monoclinic Pd8Ga2Bi intermetallic (C2/m, #12)
functional: r²SCAN
energy of formation: -0.44 eV per atom

Ga4AlAs5 (I-4), +1% biaxial strain in the (001) plane
functional: MACE-MPA-0 (machine-learned potential)
energy relative to the unstrained cell: 1.258 meV/atom
mean in-plane stress, positive in tension: 0.847 GPa

rhombohedral chromium gallium titanium selenide (Cr3GaTiSe8) (R3m, #160), parallel spin configuration
functional: GGA-PBEsol
volume: 20.8 Å³ per atom

AlB2-type tantalum diboride
functional: LDA
density of states within about 0.2 eV of the Fermi level: 0.328 states/eV per atom
mean Fermi velocity: 8.825 10⁵ m/s

monoclinic Mo2ReS3Se3 (Cm, #8)
functional: PBEsol+DMFT
largest lasting moment of a d shell in the paramagnet: 0.125 μB
largest instantaneous moment of a d shell: 1.739 μB
mass enhancement of the quasiparticles: 1.041

tetragonal Hf2TaWCr8 intermetallic (P-4m2, #115)
functional: r²SCAN
density of states within about 0.4 eV of the Fermi level: 0.793 states/eV per atom
shear modulus (Hill average): 86.73 GPa
Young's modulus (Hill average): 232.2 GPa
elastic constant C11: 360.2 GPa
elastic constant C12: 167.6 GPa
elastic constant C13: 190.9 GPa

orthorhombic Cd2Hg2SSe2Te (Amm2, #38)
functional: Stillinger-Weber (force field)
bulk modulus: 52 GPa

trigonal sodium iron aluminum hydride (NaFeAlH6) (P312, #149)
functional: HSE
remark: doubtful
hole mass (harmonic mean over directions): 7.099 m_e

hexagonal CuCoAl intermetallic (P-62m, #189)
functional: rMS-RPBEl
density of states within about 0.2 eV of the Fermi level: 0.425 states/eV per atom
spin polarisation near the Fermi level: -11.65 %
largest spin moment on one atom: 1.343 μB

Cs6AgAuSe2 (P-6m2)
functional: HSE
computed smallest direct gap: 2.263 eV

C16H4Cl4N4 (P-1), +1% biaxial strain in the (001) plane
functional: r2SCAN+rVV10
volume: 12.3 Å³ per atom
measured: unstrained C16H4Cl4N4 (P-1): volume 12.89 Å³/atom (296 K, diffraction)

Li2SnTe3 (Cc)
functional: SevenNet-0 (machine-learned potential)
energy of formation: -0.59 eV per atom

monoclinic Cd2Sn2SiO8 (C2/m, #12)
functional: PBEsol+D3(BJ)
volume: 12.6 Å³ per atom

monoclinic barium calcium copper oxide (BaCaCu4O6) (P21/m, #11)
functional: SevenNet-l3i5 (machine-learned potential)
remark: without LO-TO splitting
top optical phonon: 646 cm⁻¹

tetragonal sodium magnesium antimonide (NaMgSb) (P4/nmm, #129), +2% strain along the [110] axis, no transverse cell relaxation
functional: GGA-PBEsol
lowest optical phonon at the zone centre (negative if imaginary): 74.49 cm⁻¹

hexagonal Sc3Pd2In4 intermetallic (P-6, #174)
functional: HSE
volume: 20.4 Å³ per atom